Calculated properties

r²SCAN run on Y3HfN4 in Cmmm, (010) surface finished: surface energy γ = 1.27 J/m2
r2SCAN+U run on Mg3V2O8 in Cmce finished: crystallographic density Dx = 3.51 g cm⁻³, energy relative to the most stable decomposition products = -28 meV atom⁻¹; vs expt.: density = 3.473 g/cm³ (orthorhombic, calculated from X-ray cell)
r²SCAN run on NiRh2(001) in Immm finished: surface energy γ = 2.35 J/m2
r²SCAN run on LuFe4Al8 in I4/mmm finished: volume per atom = 14.4 Å3/atom; vs expt.: volume = 14.77 Å³/atom (diffraction)
isotropic Eliashberg theory in PBEsol run on In2Ga in I4/mcm finished: superconducting transition temperature from isotropic Eliashberg theory = 4.2 K
Eliashberg theory (on r2SCAN's linear response, with PBEsol's spin-orbit correction) run on LuPdIn in P-62m finished: clean-limit coherence length (r2SCAN, with any SOC correction) = 341 nm, λ × mean-squared phonon energy from r2SCAN (SOC correction included, if any) = 70 meV², α²F-weighted log-average phonon energy from r2SCAN, including any correction for SOC = 9.2 meV
phonons alone in r2SCAN, at 300 K run on Ti2AlN in P63/mmc, spin-orbit: if heavy finished: phonon-limited electrical resistivity at 300 K (r2SCAN, including any spin-orbit correction) = 17.92 micro-ohm cm, r2SCAN electron mean free path at 300 K, including any spin-orbit correction = 8.3 nm
r2SCAN, for the best-conducting or the mean polarisation run on Li6Au3Tl in P2_1/m, wavelength: 1240, thickness: 10 finished: energy of the lowest-lying plasmon mode for the most conducting or the mean polarization = 8.60 eV